Calculated properties

zinc-blende CdO, under biaxial strain of -1.5% in the (001) plane by GGA-PBEsol (remark: without LO-TO splitting) -> top zone-centre optical mode 354 cm-1; vs measured: unstrained CdO (rocksalt, Fm-3m): highest zone-centre phonon 262 cm⁻¹ (infrared measurements)
LiSr3IrO6 (R-3c, no. 167), under biaxial strain of +1% in the (0001) plane by GGA-PBEsol -> magnetic moment per atom 0.18 μ_B/atom
ordered Zr0.75Hf0.25O2 (Pmm2, no. 25), uniaxially strained by +1% along [001] by r²SCAN -> maximum distance from O to its first-shell neighbors 2.646 Å, avg. transverse strain ε_T -0.103 %
Cs2LiVS4 (Fddd, no. 70) by GGA-PBEsol -> effective mass of electrons 1.51 m_e
PdTe2 (Pa-3, no. 205) by r²SCAN -> ρ 8.100 g/cc, average distance from each atom to its closest neighbor 2.761 Å, cell parameter a 6.668 Å, average nearest-neighbor distance at the 4-coordinate Te site 2.803 Å; vs measured: PdTe2 (Cd(OH)2 (C6) type, P-3m1): density 8.33 g/cm³ (single crystal, pycnometry)
MgZn2S2Se (P3m1, no. 156) by GGA-PBEsol -> K_0 66 GPa
GaSbSeTe2, sheet by PBE+D4 (remark: doubtful) -> electron affinity χ 4.97 eV
SnSSe (R3m, no. 160) by LDA (VWN) -> D(E) averaged from about 0.2 eV below to about 0.2 eV above E_F 0.340 states/eV per atom, average Fermi velocity 5.910 10⁵ m/s
TiMo (Pm-3m) by GGA-PBEsol -> V/N 15.3 Å^3/atom
wurtzite AlN (P63mc, no. 186) by GGA-PBE -> computed E_g 4.01 eV; vs measured: band gap 6.0 eV (wurtzite, 300 K)
chalcopyrite CdSiAs2 by GGA-PBEsol -> lowest optical phonon frequency at Γ (imaginary shown as negative) 44.87 cm-1
Li2RhPtGa4 (R-3m), +2% biaxial strain in the (0001) plane by r²SCAN -> V/N 14.3 Å^3/atom
ordered WSe1.5S0.5, 2D sheet, under an in-plane biaxial strain of +1.2% by GGA-PBEsol (remark: doubtful) -> electron affinity χ 3.74 eV
TaN (P63/mmc, no. 194), -1.5% biaxial strain in (11-20), no Poisson relaxation by GGA-PBEsol -> D(E) averaged from about 0.2 eV below to about 0.2 eV above E_F 0.164 states/eV per atom, average Fermi velocity 4.428 10⁵ m/s
MoSi4C5 (P3m1) by PET-OMAD-S (machine-learned potential) -> lowest optical phonon frequency at Γ (imaginary shown as negative) 88.76 cm-1
ordered W0.5Mo0.5Se2 (P-6m2, no. 187), under biaxial strain of -1.5% in the (0001) plane by GFN1-xTB (tight binding) -> lowest optical phonon frequency at Γ (imaginary shown as negative) 22.23 cm-1
B2 CuZr, +2% biaxial strain in (111), no Poisson relaxation by GGA-PBE (remark: doubtful: the average over energy may be far from the value at the Fermi level itself, and can even change the other way) -> D(E) averaged from about 0.2 eV below to about 0.2 eV above E_F 1.431 states/eV per atom
Ti3V2CN4 (R-3m, no. 166) by GFN1-xTB (tight binding) -> V/N 8.5 Å^3/atom
ordered Hf0.5Zr0.5S2 (P-3m1, no. 164), uniaxially strained by -0.8% along [1-100] by DFT-LDA (remark: doubtful) -> effective mass of electrons 0.52 m_e
fluorite-type NiSi2, uniaxially strained by -0.8% along [001] by DFT-LDA -> lowest optical phonon frequency at Γ (imaginary shown as negative) 312.2 cm-1
CdMg3O4 (P-4m2) by GGA-PBEsol -> formation energy per atom -2.25 eV/atom
Mn3AlC (Pm-3m, no. 221), -2.4% [110] uniaxial strain, lateral dimensions fixed by GGA-PBEsol -> D(E) averaged from about 0.2 eV below to about 0.2 eV above E_F 0.746 states/eV per atom, degree of spin polarisation around E_F -39.78 %, largest local magnetic moment (spin contribution) 1.301 Bohr magnetons; vs measured: unstrained Mn3AlC (perovskite type, Pm-3m): ordered moment 1.25 μB (for Mn)
ordered AuCl0.5Br0.5 (R-3m, no. 166) by DFT-LDA -> ρ 10.42 g/cc, average distance from each atom to its closest neighbor 2.717 Å, cell parameter a 4.000 Å, lattice constant c 17.57 Å, average nearest-neighbor distance at the 6-coordinate Au site 2.735 Å
TaWMoP3 (Amm2, no. 38) by PET-OMat-S (machine-learned potential) -> lowest optical phonon frequency at Γ (imaginary shown as negative) 82.00 cm-1
ordered Cd0.5Zn0.5O (Cm, no. 8), initial space group Cm, form 1 by WC -> V/N 13.9 Å^3/atom
Co2Cu (P-3m1), +1.5% biaxial strain in the (0001) plane by GGA-PBEsol -> D(E) averaged from about 0.2 eV below to about 0.2 eV above E_F 0.745 states/eV per atom, average Fermi velocity 3.685 10⁵ m/s, degree of spin polarisation around E_F -56.13 %, largest local magnetic moment (spin contribution) 1.602 Bohr magnetons, E_strained − E_unstrained 6.410 meV/atom, avg. in-plane stress (+ = tension) 6.346 GPa
MgO (Pm-3n) by GGA-PBEsol -> total-energy difference E − E_R-3m 139.9 meV/atom
CdAs2 (I4122, no. 98), +2% biaxial strain in (001), no Poisson relaxation by DFT-LDA (remark: doubtful: the gap is so narrow that the bands may be crossed or inverted) -> computed lowest direct band-gap energy E_dir 0.689 eV
Cu3Co3O8 (R-3m, no. 166) by SevenNet-0 (machine-learned potential) (remark: without LO-TO splitting) -> top zone-centre optical mode 443 cm-1
KLiMoN2 (P-4m2, no. 115) by GGA-PBE -> ρ 3.389 g/cc, average distance from each atom to its closest neighbor 2.157 Å, cell parameter a 3.770 Å, lattice constant c 5.859 Å, average nearest-neighbor distance at the 4-coordinate Mo site 1.964 Å
Sb2AlNP2 (P3m1) by GGA-PBEsol -> D(E) averaged from about 0.2 eV below to about 0.2 eV above E_F 0.280 states/eV per atom, modulus of rigidity (Hill average) 19.79 GPa, E_Hill 53.70 GPa, C11 115.1 GPa, C12 73.12 GPa, C13 27.82 GPa
Sb2Se2Te, 2D sheet, under an in-plane biaxial strain of +1.5% by r²SCAN (remark: doubtful) -> electron affinity χ 4.89 eV